{"formula": "Pt3Au8", "sg": "C2/m", "xc": "DFT-PBEsol", "average DOS within approximately ±0.4 eV of the Fermi level [states/eV per atom]": 0.377}
{"formula": "Ga5BP4Sb2", "sg": "P3m1", "xc": "hybrid DFT (HSE06)", "remark": "doubtful: it includes the strain energy of another functional's geometry", "E_form [eV atom⁻¹]": -0.11}
{"formula": "ordered Ag2CdSn0.5Ge0.5S4", "sg": "Pm, no. 6", "case": "at 4.5 GPa", "xc": "hybrid DFT (HSE06)", "computed minimum direct energy gap [eV]": 1.742}
{"formula": "WTaB", "sg": "P4/mbm, no. 127", "xc": "HISS", "lowest zone-center optical phonon frequency (negative if imaginary) [cm-1]": 107.7}
{"formula": "PtNiSr2O6", "sg": "P-3m1, no. 164", "case": "on the lattice of Ba2NiPtO6", "xc": "DFT-PBEsol", "computed bandgap [eV]": 0.87}
{"formula": "ordered Ga0.6Al0.4As", "sg": "I-4m2, no. 119", "case": "-1.5% uniaxial strain along [100]", "xc": "PET-MAD-S 1.6 (machine-learned potential)", "atomic volume [Å3/atom]": 22.7}
{"formula": "Zr2SiC", "sg": "P6_3/mmc, no. 194", "xc": "DFT (r2SCAN)", "bulk modulus B0 [GPa]": 158}
{"formula": "Li6TaBiO8", "sg": "Fmm2", "xc": "r²SCAN+SOC", "remark": "doubtful", "harmonic average of the effective mass of holes over crystal directions [m₀]": 2.684}
{"formula": "ordered Ba0.5Sr0.5Al2O4", "sg": "P-31m, no. 162", "xc": "SevenNet-l3i5 (machine-learned potential)", "bulk modulus B0 [GPa]": 92}
{"formula": "ordered Ga0.625Al0.375Sb0.625As0.375", "sg": "Pm, no. 6", "xc": "PET-OMat-S (machine-learned potential)", "remark": "without LO-TO splitting", "maximum zone-center phonon frequency (no LO-TO splitting) [cm-1]": 328}
{"formula": "Cu3SrGe4O12", "sg": "Im-3, no. 204", "case": "+2% biaxial strain in the (001) plane", "xc": "PET-OMat-S (machine-learned potential)", "strain-induced change in total energy [meV/atom]": 9.179, "mean in-plane normal stress in the tension-positive convention [GPa]": 7.077}
{"formula": "CuAu3S2", "sg": "I4_1/amd, no. 141", "xc": "LAK", "harmonic average of the effective mass of holes over crystal directions [m₀]": 0.240}
{"formula": "C16H30Si2", "sg": "P-1, no. 2", "xc": "PET-OMAD-S+D3(BJ) (machine-learned potential)", "atomic volume [Å3/atom]": 8.6, "experiment": "volume 9.78 Å³/atom (178 K, diffraction)"}
{"formula": "CoFe2B2", "sg": "Immm, no. 71", "case": "at 5 GPa", "xc": "DFT-PBEsol", "average DOS within approximately ±0.2 eV of the Fermi level [states/eV per atom]": 0.760, "spin polarisation in the vicinity of the Fermi level [%]": -24.62, "highest spin moment of any atom [μB]": 1.606, "MAE (positive for easy axis) [meV/atom]": -0.053, "magnetocrystalline anisotropy constant K (K > 0 for an easy axis) [MJ/m³]": -1.026, "orbital contribution to the magnetic moment of the most magnetic element [μB]": 0.031}
{"formula": "Al3Ga4P6As", "sg": "R3m, no. 160", "case": "+0.5% biaxial strain in the (10-10) plane", "xc": "DFT-PBEsol", "remark": "doubtful", "electron effective mass [m₀]": 0.37}
{"formula": "ordered YIn0.5Al0.5N2", "sg": "C2/m, no. 12", "xc": "DFT-PBEsol", "E_form [eV atom⁻¹]": -1.12}
{"formula": "ordered AuCd0.5Zn0.5", "sg": "I4/mmm, no. 139", "xc": "LDA (VWN)", "remark": "doubtful: it includes the strain energy of another functional's geometry", "energy relative to the P4/mmm phase [meV/atom]": 53.67}
{"formula": "Hf2CuCeN4", "sg": "Cmcm, no. 63", "xc": "PET-OMat-S (machine-learned potential)", "atomic volume [Å3/atom]": 12.3}
{"formula": "SrCaMgIn7", "sg": "P-4m2", "xc": "DFT-PBEsol", "average DOS within approximately ±0.4 eV of the Fermi level [states/eV per atom]": 0.332}
{"formula": "Ga2ZnNa", "sg": "Cmcm, no. 63", "xc": "DFT-PBEsol", "atomic volume [Å3/atom]": 18.3}
{"formula": "CeOI2", "sg": "R3m, no. 160", "xc": "SevenNet-l3i5+D3(BJ) (machine-learned potential)", "G_Hill [GPa]": 12.25, "isotropic Young's modulus in the Voigt–Reuss–Hill (VRH) scheme [GPa]": 33.09, "elastic constant C11 [GPa]": 109.6, "elastic constant C12 [GPa]": 62.17, "elastic constant C13 [GPa]": 11.62, "elastic constant C33 [GPa]": 31.36}
{"formula": "TiSnZr2Te8", "sg": "C2/m, no. 12", "xc": "v2-sregTM", "average DOS within approximately ±0.4 eV of the Fermi level [states/eV per atom]": 0.412}
{"formula": "SnNiIrZr", "sg": "R3m, no. 160", "case": "-2.4% uniaxial strain along [11-20]", "xc": "vdW-DF-cx", "average DOS within approximately ±0.2 eV of the Fermi level [states/eV per atom]": 0.680, "avg. Fermi velocity vF [10⁵ m/s]": 3.440}
{"formula": "NbTlBa2O6", "sg": "C2/m, no. 12", "xc": "revTPSS", "remark": "doubtful: it includes the strain energy of another functional's geometry", "E_form [eV atom⁻¹]": -2.40}
{"formula": "PdLaSi2", "sg": "Cmcm, no. 63", "xc": "DFT-PBEsol", "remark": "without LO-TO splitting", "maximum zone-center phonon frequency (no LO-TO splitting) [cm-1]": 358}
{"formula": "Zn2In2O5", "sg": "P-3m1, no. 164", "xc": "r²SCAN+rVV10", "computed bandgap [eV]": 1.53, "experiment": "Zn2In2O5 (phase not stated): band gap 2.9 eV (3.6e+20 carriers per cm³)"}
{"formula": "AlGa2PTe3", "sg": "Cm, no. 8", "xc": "hybrid DFT (HSE06)", "computed minimum direct energy gap [eV]": 0.417}
{"formula": "V7NbB8", "sg": "C2, no. 5", "case": "+2% biaxial strain in the (001) plane", "xc": "v2-sregTM", "average DOS within approximately ±0.4 eV of the Fermi level [states/eV per atom]": 0.377}
{"formula": "ordered In2CS0.5Se0.5", "sg": "I-4, no. 82", "xc": "DFT (r2SCAN)", "ΘD (elastic) [K]": 309.4}
{"formula": "VMnSe3", "sg": "P2_1/m, no. 11", "case": "+2.25% biaxial strain in the (001) plane, other dimensions held", "xc": "rVV10", "magnetization M [μB per atom]": 0.00}
{"formula": "B2 MnNi", "sg": "Pm-3m", "xc": "MGGAC", "computed bandgap [eV]": 0.00, "experiment": "MnNi (L1_0, P4/mmm): band gap 0 eV (a metal, no gap)"}
{"formula": "Hf3Pd2Sn3", "sg": "P-62m", "xc": "r²SCAN+SOC", "atomic volume [Å3/atom]": 20.2}